Formula	Symmetry	System	Theory	Incompressibility [GPa]	measured
1T-HfSe2	-	-	PBE+D3(BJ)	36	-
c-TiS2	-	-	GFN1-xTB (tight binding)	30	TiS2 (P-3m1): bulk modulus = 45.9 GPa
ZnTi	Pm-3m	same cell size and shape as ZnLi	PET-MAD-S 1.6 (machine-learned potential)	139	-
LaCrO3	P6_3/mmc	-	SevenNet-0 (machine-learned potential)	135	LaCrO3 (Pnma): bulk modulus = 188 GPa (high-pressure neutron powder diffraction at room temperature)
In2PSb	P-4m2	-	DFT-r2SCAN	54	-
L12 Pt3Ni	-	-	DFT-PBE	251	-
Au2In3Al	Cmmm	-	PET-OMat-S (machine-learned potential)	66	-
K2TaSbO6	Fm-3m	-	DFT-PBEsol	182	-